Computed values

When C14H16Cu2N8S4 (P-1) is measured, the volume is 11.05 Å³/atom (100 K, diffraction). HSE06+D3(BJ) gives C14H16Cu2N8S4 (P-1) an average volume per atom of 10.8 A^3/atom.
Measurements on PdF2 (Pa-3) find a formation enthalpy of -495 kJ/mol (cubic (fluorite-type)). DFT (PBEsol) gives PdF2 (Pa-3) a formation enthalpy of -1.04 eV/atom.
SCAN predicts that MgMnF6 (P312) has an average volume per atom of 11.0 A^3/atom.
DFT-LDA predicts that Ca2IrAlO6 (C2/m) (with the lattice vectors of Ca2IrGaO6) has a magnetization M of 0.00 μB/atom.